First-principles data

## wolframite-type MgMoO₄, sodium-on-molybdenum substitution (Na_{Mo}), 1 in 4
DFT-HSE06 results
computed max. energy gap near EF: 2.640 eV
computed E_LUMO − E_HOMO: 2.640 eV
total magnetization of the cell: 5 Bohr magnetons
highest spin moment of any atom: 0.869 Bohr magnetons
experiment: MgMoO4 (C2/m): optical gap = 4.97 eV (the energy at which the edge's Urbach tails converge, from 100 to 500 K, by optical absorption, on a single crystal)